Computed values

crystal	space group	system	expt.	functional	result
face-centered cubic cobalt metal	-	-	Co (cubic close-packed (fcc), nanocrystalline, Fm-3m): ordered moment 1.8 μB (film, 21.6 nm, for Co, 300 K, SQUID magnetometry)	PBE	density of states within about 0.4 eV of the Fermi level 1.152 states/eV per atom; spin polarisation near the Fermi level -68.04 %; largest spin moment on one atom 1.642 μB
copper	-	substitutional Pd (PdCu), 1 out of 27	-	PBEsol	density of states within about 0.4 eV of the Fermi level 0.269 states/eV per atom
InSbTe3	R3m	Br substituting for Te (next to 3 Sb), 16.7% Br	-	r2SCAN+D4	density of states within about 0.4 eV of the Fermi level 0.281 states/eV per atom
ordered Hf1.75Zr0.25CN	Fmm2, no. 42	-	-	PBE	density of states within about 0.4 eV of the Fermi level 0.194 states/eV per atom
Al2Rh	P4/mmm, no. 123	neutral Rh interstitial (Rh_i), supercell size: 24 atoms	-	PBEsol	density of states within about 0.4 eV of the Fermi level 0.352 states/eV per atom
TiW3Al2C2	P-3m1, no. 164	O-for-C substitution (OC) (site 1 of 3), 25% O doping	-	PBE	density of states within about 0.4 eV of the Fermi level 0.501 states/eV per atom
HfPt2SeTe5	P3m1	P substituting for Te (site 4 of 5), 1 in 20	-	optB88-vdW	density of states within about 0.4 eV of the Fermi level 0.304 states/eV per atom
TiV3O8	P2/m	P substituting for O (site 3 of 4), 12.5% P	-	r2SCAN+rVV10	density of states within about 0.4 eV of the Fermi level 0.326 states/eV per atom; spin polarisation near the Fermi level 85.32 %; net spin moment of the cell 4.013 μB; largest spin moment on one atom 1.630 μB